First-principles data

We ran MS1 on rhombohedral Ag3AuS2 in R-3m and found that its average volume per atom is 25.7 Å³/atom. As measured, Ag3AuS2 (P4132) has a volume of 19.13 Å³/atom (diffraction).

When orthorhombic NbNi3 in Pmmn ((010) in-plane biaxial strain of +1.6%, no out-of-plane cell relaxation) is calculated with HSE06, the average DOS within approximately ±0.2 eV of the Fermi level is 0.399 states/eV per atom, the energy difference ΔE with respect to the unstrained lattice is 9.730 meV atom⁻¹ and the mean in-plane stress σ_∥ (positive = tensile) is 7.893 GPa.